Calculated properties

- orthorhombic Ta2VRe2(151) slab (Cmcm): r2SCAN meta-GGA γ_surf 3.25 J m⁻²
- monoclinic Li2VO3 (C2/m): r2SCAN+U, Reuss's bound at 300 K Reuss bound on the bulk modulus at T = 300 K calculated with r²SCAN+U 103.4 GPa
- cubic cobalt digermanide (Fm-3m): r2SCAN meta-GGA shear modulus μ 40 GPa, Young modulus 111 GPa
- Mn4Al3Si5 (P4mm), double counting: fixed, bands: r2scan, kelvin: 600: r2SCAN+DMFT at 600 K with a fixed double counting (remark: with mostly assumed scattering) electronic thermal conductivity κe in the paramagnetic state at 600 K from DMFT 2.2 W/(m K)
- rhombohedral Li6NbTe4I3 (R3): r2SCAN meta-GGA volume per atom 32.6 Å³ per atom
- monoclinic As2Te2Se (P21/c), temperature: 600, bands: hse06, carriers: electrons, doping: 19: strained cells' stresses (r2SCAN+rVV10) P-wave modulus (AMSET input) 33 GPa
- hexagonal rhenium triboride(10-11) slab (P-6m2): DFT (PBEsol) γ_surf 3.78 J m⁻²
- rhombohedral Li2Ge2(AsO6)(AsO4) (R3): r2SCAN meta-GGA density 4.13 g/cm^3, decomposition energy (negative if stable) 91 meV/atom, cohesion energy 4.48 eV per atom
- BeAlPTe (R3m): HSE06 hybrid DFT volume per atom 21.4 Å³ per atom
- rhombohedral InSnS2(01-15) slab (R-3m): r2SCAN+rVV10 (remark: perhaps lowered by a distortion) γ_surf 0.14 J m⁻²
- orthorhombic Ga3P4H3 (Cmc21): HSEsol, of the electrons alone, at long wavelengths birefringence δ 0.017, index of refraction 2.693
- ZnBeVBO6 (C2): r2SCAN meta-GGA shear modulus μ 62 GPa, Young modulus 157 GPa
- hexagonal Y4GaN3 (P63/mmc): r2SCAN meta-GGA bulk elastic modulus 123 GPa
- Sc3Mg2AlB12 (P6/mmm): r2SCAN meta-GGA shear modulus μ 140 GPa, Young modulus 334 GPa
- CsBaYWO6 (F-43m): r2SCAN meta-GGA volume per atom 15.1 Å³ per atom
- monoclinic TlSbSe2 (C2/c): r2SCAN+rVV10 volume per atom 29.7 Å³ per atom [expt.: TlSbSe2 (Cmmm): volume 28.21 Å³/atom (diffraction)]
- trigonal Li2LaSe2 (P-3m1): r2SCAN+rVV10 volume per atom 22.0 Å³ per atom
- cubic CuIn2S4 (Fd-3m): r2SCAN meta-GGA ħω_p (r²SCAN) 2.18 eV, r2SCAN resistivity of a square wire of width 8 nm at 300 K 73.7 uOhm cm, electrical resistivity due to phonon scattering at 77 K, calculated with Ziman's formula and the r2SCAN functional 6.06 uOhm cm, Drude momentum relaxation time at T = 300 K calculated with r²SCAN 23.9 fs, r2SCAN phonon-limited TCR at 300 K 0.375 % per K, resistivity anisotropy ρ_max/ρ_min (r2SCAN) 1.00
- orthorhombic CoFeO3 (Pnma): r2SCAN+U bulk elastic modulus 221 GPa
- rhombohedral MgPdF6 (R-3): r2SCAN meta-GGA volume per atom 11.9 Å³ per atom [expt.: volume 12.06 Å³/atom (diffraction)]
- monoclinic Sr3Y3N5 (Cm): DFT (PBEsol) magnetic moment per atom 0.00 Bohr magnetons per atom
- hexagonal phosphorus trifluoride(21-32) slab (P63mc): r2SCAN+rVV10 γ_surf 0.12 J m⁻²
- rhombohedral Cd6InSb4I3(21-34) slab (R3): r2SCAN meta-GGA γ_surf 0.27 J m⁻²
- MgZr3Tc8 (P3m1): a learned potential, on a structure that the potential relaxed and DFT didn't volume of the MLFF-optimized structure without DFT optimization 16.67 Å³ per atom, energy of formation ΔEf from a machine-learned interatomic potential at the geometry optimized with that potential rather than DFT -0.203 eV per atom, ΔE_MLIP vs. competing phases (MLIP-relaxed, not DFT-relaxed) 38 meV/atom